{"formula": "fcc ruthenium", "xc": "PBE", "cell volume per atom [Å³/atom]": 13.9, "expt.": "Ru (P63/mmc): volume 13.55 Å³/atom (diffraction)"}
{"formula": "sodium chromite", "sg": "C2/m, no. 12", "xc": "PBE", "maximum local spin moment [μB]": 2.988}